DFT results

r2SCAN run on CdF2, 2D sheet, ε_biax = +1% in plane finished: CBM effective mass = 0.54 m0
PBE+D3(BJ) run on Bi8Te9 (R-3m), biaxial ε_∥ = +2.25%, (0001) plane finished: E(ε) − E(0) = 6.389 meV atom⁻¹, mean in-plane stress σ_∥ (positive = tensile) = 1.326 GPa
PBEsol run on Sn3Ge5 (P3m1), under uniaxial strain of +2.25% in the [11-20] direction finished: mean atomic volume = 27 Å³ per atom
PET-MAD-S 1.6 (machine-learned potential) run on Sc2B3N5 (C2) finished: compression modulus = 207 GPa
PBEsol run on NaCl-type ZnTe finished: mean atomic volume = 23 Å³ per atom; vs measured: ZnTe (F-43m): volume 28.08 Å³/atom (diffraction)
PBEsol+D3 run on Mg2CdZn2O5 (R3m), R3m-type order, 30% pairs of dissimilar atoms finished: hole conductivity effective mass (directional harmonic mean) = 0.797 m0
PBEsol run on Fe3ZnC (Pm-3m), biaxial ε_∥ = -0.8%, (001) plane finished: mean atomic volume = 10 Å³ per atom
PBE0@PBE run on Ag4ClI3 (P3m1), +2% uniaxial deformation along [11-20], cell otherwise fixed finished: calculated band-gap energy = 2.9 eV
PBEsol run on Ti2HfCN2 (Immm) finished: mean atomic volume = 10 Å³ per atom
RPBE run on rock-salt LuS finished: mean atomic volume = 20 Å³ per atom; vs measured: volume 19.12 Å³/atom (diffraction)
PBE+U run on Rb3NiV2O8 (P-3m1) finished: total magnetic moment per atom = 0.2 μB per atom
PBE+D3(BJ) run on Sn4S4Se3Te (P3m1), under uniaxial strain of +2% in the [11-20] direction finished: average strain perpendicular to the loading direction = -0.627 %
GFN1-xTB (tight binding) run on In2PAs (R3m) finished: mean atomic volume = 27 Å³ per atom
PBE run on Ga3AlO6 (R3), biaxial ε_∥ = +3%, (0001) plane finished: CBM effective mass = 0.23 m0
r2SCAN run on InGaAlAs3 (P3m1) finished: calculated minimum vertical band gap = 0.624 eV
SevenNet-0 (machine-learned potential) run on Ti2N2O (Cmc21) (remark: without LO-TO splitting) finished: highest phonon wavenumber at q = 0 (without LO–TO splitting) = 726 1/cm
B3PW91 run on zinc-blende CdSe (F-43m) finished: calculated minimum vertical band gap = 1.665 eV; vs measured: band gap 1.67 eV (zincblende)
PET-OMat-S (machine-learned potential) run on SnGe2O6 (C2), biaxial ε_∥ = +2.4%, (001) plane finished: mean atomic volume = 16 Å³ per atom
LDA run on MgCdZn2O4 (P3m1) finished: formation energy = -1.8 eV per atom
PBE run on ZnIn2Se4 (Aem2) (remark: doubtful: it includes the strain energy of another functional's geometry) finished: energy per atom referenced to the I-4 atomic arrangement = 9.461 meV atom⁻¹
PBEsol run on SrZrO3 (P4/mbm) finished: mean atomic volume = 14 Å³ per atom; vs measured: SrZrO3 (Pnma): volume 13.79 Å³/atom (diffraction)
PET-OMat-S (machine-learned potential) run on PtSi (Pm-3m) finished: stiffness matrix element C11 = 169.8 GPa, stiffness matrix element C12 = 186.2 GPa, stiffness matrix element C44 = 2.27 GPa
PBE run on NbVZn6 (P4/mmm) finished: near-Fermi-level density of states (DOS, window half-width ≈ 0.2 eV) = 0.446 states/eV per atom
LDA run on PdNiSi4 (R-3m) finished: calculated band-gap energy = 0.0 eV
PBE run on NaLi2Bi3S6 (C2/m), +1.5% biaxial strain in the (010) plane finished: softest optical mode frequency at q = 0 (negative if unstable) = -79.09 1/cm, average high-frequency dielectric constant = 8.937, n_avg (long-wavelength limit, mean over directions) = 2.990
r2SCAN run on rutile SnO2 (P4_2/mnm) finished: calculated minimum vertical band gap = 1.719 eV; vs measured: band gap 3.6 eV (n-type)
PBE0@PBE run on LuInAsCl, sheet (remark: doubtful) finished: E_vac − E_CBM = 2.5 eV
HSE06@PBE run on Ca2BiTaO6 (I4/m), at 2 gigapascals finished: calculated minimum vertical band gap = 3.574 eV
PBE run on LaMn2Ge2C (P4/mmm) finished: formation energy = -0.4 eV per atom
PBE run on WMo3Se4Te4 (Imm2), biaxial ε_∥ = +0.75%, (010) plane finished: hole conductivity effective mass (directional harmonic mean) = 1.169 m0
LDA run on KLaTi2O6 (P4/mmm), -2% biaxial strain in the (001) plane finished: mean atomic volume = 11 Å³ per atom
PBE run on InAl3P2As2 (Pmm2) finished: calculated density = 3.605 g cm⁻³, mean nearest-neighbour distance = 2.447 Å, lattice parameter along the a axis = 4.038 Å, unit-cell edge length b = 4.052 Å, lattice constant c = 11.47 Å, In-site bond length averaged over the 4 nearest neighbours = 2.591 Å